When LaW2SiGeC (P4mm) is calculated with HISS, the V/N is 16.4 Å³/atom.
We ran r2SCAN on rhombohedral Hf$_{2}$Ti$_{2}$NbN$_{5}$ (R$\bar{3}$m) and found that its E$_{form}$ is -1.75 eV atom⁻¹.
We ran PBEsol on triclinic In$_{5}$SnSb$_{2}$AsTe (P1) (+3% biaxial strain in the (001) plane, other dimensions held) and found that its E$_{strained}$ − E$_{unstrained}$ is 16.66 meV atom⁻¹ and its mean biaxial stress (tension positive) is 2.486 GPa.
We ran PBEsol on monoclinic CsLiTeBr$_{4}$Cl$_{2}$ (C2) (at 4 GPa) and found that its m$_{e}$* is 0.82 m₀.
When cubic potassium niobate is calculated with WC, the V/N is 12.7 Å³/atom. In experiments on KNbO3 (P4mm), the volume is 12.98 Å³/atom (diffraction).
When orthorhombic ScGa (Pnma) is calculated with r2SCAN, the E$_{form}$ is -0.70 eV atom⁻¹.
We ran LDA on rhombohedral BaPdMnGa (R3m) and found that its computed bandgap energy is 0.00 eV.
We ran LDA on tetragonal NaCu$_{2}$VS$_{4}$ (P$\bar{4}$2m) (+2.4% uniaxial strain along [110], other dimensions held) and found that its computed bandgap energy is 0.84 eV.
When K2CdH4 (I4/mmm) (on the lattice of K2MgH4) is calculated with PBEsol, the VRH shear modulus G is 17.65 GPa, the E$_{VRH}$ is 44.67 GPa, the C11 is 59.34 GPa, the C12 is 23.42 GPa and the C13 is 17.84 GPa.
When ordered Co$_3$Al$_{0.5}$Ga$_{0.5}$Si$_2$ (No. 191) is calculated with PBEsol, the E$_{form}$ is -0.52 eV atom⁻¹.
When trigonal Al$_{4}$NP$_{2}$As (P3m1) is calculated with MACE-MPA-0 (machine-learned potential), the lowest zone-center optical phonon frequency (negative if imaginary) is 42.84 cm^-1.
When orthorhombic K$_{2}$MnSe$_{2}$ (Ibam) is calculated with r2SCAN (remark: not the ground state), the bulk elastic modulus is 24 GPa.
We ran PBEsol on monoclinic Mn$_{5}$B$_{2}$ (C2/c) and found that its minimum first-shell distance around Mn is 2.012 Å and its longest Mn–X distance (X = first-shell neighbor) is 2.134 Å.
When trigonal MoSnPtS$_{6}$ (P3m1) is calculated with SCAN, the N(E) within ~0.2 eV of E$_{F}$ is 0.168 states/eV per atom.
When tetragonal Nb$_{5}$Ru (P4/mmm) is calculated with PBEsol, the N(E) within ~0.2 eV of E$_{F}$ is 0.728 states/eV per atom.
When tetragonal CsKVF$_{2}$Br$_{4}$ (I$\bar{4}$m2) is calculated with MS2 (remark: doubtful: it includes the strain energy of another functional's geometry), the E$_{form}$ is -1.97 eV atom⁻¹.
When tetragonal Ti$_{10}$Mn$_{8}$FeCu (I4/mmm) is calculated with MACE-MPA-0 (machine-learned potential), the bulk elastic modulus is 161 GPa.
When tetragonal Sn$_{2}$CrTe$_{2}$F$_{2}$ (P$\bar{4}$m2) is calculated with PBEsol+DMFT (remark: not the ground state), the largest long-lived d-shell local moment in the paramagnetic state is 4.398 μ_B and the max. instantaneous d moment is 4.481 μ_B.
When RaSrBiSbO6 (F-43m) is calculated with PET-MAD-S 1.6 (machine-learned potential) (remark: without LO-TO splitting), the maximum zone-center phonon frequency (no LO-TO splitting) is 674 cm^-1.
When CsLiZrF6 (P312) (+3% biaxial strain in the (0001) plane) is calculated with PBEsol, the directionally averaged hole effective mass (harmonic mean) is 2.802 m₀, the E$_{strained}$ − E$_{unstrained}$ is 4.640 meV atom⁻¹ and the mean biaxial stress (tension positive) is 1.300 GPa.
We ran LDA on triclinic C$_{8}$H$_{8}$O$_{2}$Te$_{2}$ (P$\bar{1}$) (-0.5% biaxial strain in the (001) plane) and found that its computed min. direct gap is 0.767 eV.
We ran r2SCAN on rhombohedral cadmium hafnate (CdHfO$_{3}$) (R$\bar{3}$) and found that its theoretical density is 8.577 g/cm^3, its mean nearest-neighbour (NN) spacing is 2.078 Å, its cell length a is 5.509 Å, its c lattice constant is 14.98 Å and its Cd-site bond length averaged over the 6 nearest neighbours is 2.354 Å.
When tetragonal RuAl$_{2}$ (I4/mmm) (-1.5% biaxial strain in the (100) plane) is calculated with PBEsol+DMFT, the largest long-lived d-shell local moment in the paramagnetic state is 0.029 μ_B, the max. instantaneous d moment is 1.376 μ_B and the m*/m$_{band}$ is 1.095.
We ran TASK on HgAs2 (Pna21) (on the lattice of ZnAs2) and found that its computed min. direct gap is 1.301 eV.
We ran PBEsol on Sc2Hf2CoIrCu2 (P-4m2) and found that its N(E) within ~0.2 eV of E$_{F}$ is 0.727 states/eV per atom.
When orthorhombic Au$_{3}$InSb$_{2}$ (Cmcm) is calculated with r2SCAN, the cell length a is 13.18 Å, the lattice parameter b is 7.597 Å, the c lattice constant is 5.586 Å, the theoretical density is 11.28 g/cm^3 and the mean nearest-neighbour (NN) spacing is 2.830 Å.
When monoclinic Cd$_{4}$Hg$_{2}$SeTe$_{5}$ (Cm) (at 1 GPa) is calculated with HSE06, the longest Cd–X distance (X = first-shell neighbor) is 2.848 Å and the volume change is -2.277 %.
When ZnSnGeO₅ (C2/c) is calculated with HSE06, the computed min. direct gap is 3.763 eV.
When Sn2Ge3Se5 (Immm) is calculated with PET-MAD-S 1.6 (machine-learned potential), the E$_{form}$ is -0.23 eV atom⁻¹.
When rhombohedral Li$_{6}$MoO$_{6}$ (R$\bar{3}$) is calculated with HSE06, the E$_{form}$ is -2.12 eV atom⁻¹.
We ran PET-OMAD-S (machine-learned potential) on tetragonal BaRu$_{2}$SiP (I4mm) and found that its bulk elastic modulus is 79 GPa.
We ran EV93 on trigonal K$_{2}$BaMnV$_{2}$O$_{8}$ (P$\bar{3}$m1) (+2% biaxial strain in the (11-20) plane) (remark: doubtful: the result may have an error that comes from the set-up or the analysis) and found that its m$_{e}$* is 1.89 m₀.